First-principles data

Ga4SeS3 [P3m1], -2.4% biaxial strain in the (0001) plane; GW (G0W0@PBE); computed min. direct gap 3.070 eV
GeZrO3 [I4/m], at 0.5 GPa; DFT-PBE; computed min. direct gap 2.087 eV
Ta2O5 [I4/mmm], at 5 GPa; HSE06@PBE; computed min. direct gap 3.559 eV; vs observed: Ta2O5 (Amm2) at ambient pressure: band gap = 4.0 eV (powder, diffuse reflectance)
LiBiO3 [R-3c]; DFT-PBE; computed min. direct gap 0.643 eV; vs observed: LiBiO3 (Pccn): band gap = 1.63 eV
In3AlGa2S3Se3 [Cm]; DFT-HSE06; computed min. direct gap 1.676 eV
Ta3NbO10 [Pm], +1% uniaxial strain along [010], other dimensions held; DFT-PBEsol; computed min. direct gap 2.068 eV
Ga8Se7S [P3m1]; PBE+D3(BJ); computed min. direct gap 0.807 eV
hexagonal Y2O2S [P-3m1]; DFT-PBEsol; computed min. direct gap 3.214 eV
BiSbSeTe2 [R3m], +0.75% biaxial strain in the (0001) plane; DFT-HSE06 (remark: doubtful: the step to a band edge, which was taken from another method's bands, may not hold here); computed min. direct gap 0.163 eV
GeSi11 [C2], +1.5% shear strain between [100] and [010]; DFT-PBEsol; computed min. direct gap 0.470 eV
KBe2BO3H2 [R32]; DFT-PBE; computed min. direct gap 5.050 eV
CsPbSnBr5 [Fmmm]; HSE06@PBE; computed min. direct gap 3.501 eV
BePTe3, 2D sheet; DFT-PBEsol; computed min. direct gap 0.335 eV
Ge2Bi2Te5 [Cm], -2% biaxial strain in the (100) plane; PW91; computed min. direct gap 0.419 eV
2H-MoTe2 [P63/mmc], at 1.5 GPa; GW (G0W0@PBE); computed min. direct gap 1.316 eV; vs observed: MoTe2 (P63/mmc) at ambient pressure: smallest direct gap = 1.03 eV (room-temperature photoluminescence)
ZnHgSeTe [Pmm2], -0.5% biaxial strain in the (100) plane; DFT-r2SCAN; computed min. direct gap 0.148 eV
Mg4TeSe3 [P-43m]; DFT-r2SCAN; computed min. direct gap 2.692 eV
α-NaFeO2-type SrHfN2; AM05; computed min. direct gap 0.751 eV
kawazulite (Bi2SeTe2); DFT-r2SCAN; computed min. direct gap 0.522 eV; vs observed: band gap = 0.3 eV (kawazulite, rhombohedral tetradymite-type, single crystal, 295 K, infrared reflectance with Kramers-Kronig analysis)
ZrHfO4 [P2_1/m]; DFT-PBE; computed min. direct gap 4.469 eV
fluorite CdF2 [Fm-3m], -3.6% biaxial strain in the (001) plane; GW (G0W0@PBE); computed min. direct gap 6.294 eV; vs observed: unstrained CdF2 (Fm-3m): smallest direct gap = 8.7 eV
SnHfO4 [Pmn2_1]; HSE06@PBE; computed min. direct gap 4.091 eV
AlGa2BN4 [Pm]; DFT-PBE; computed min. direct gap 2.806 eV
Sn6SSe3Te2 [Pm]; DFT-PBEsol (remark: doubtful: the gap is so narrow that the bands may be crossed or inverted); computed min. direct gap 0.024 eV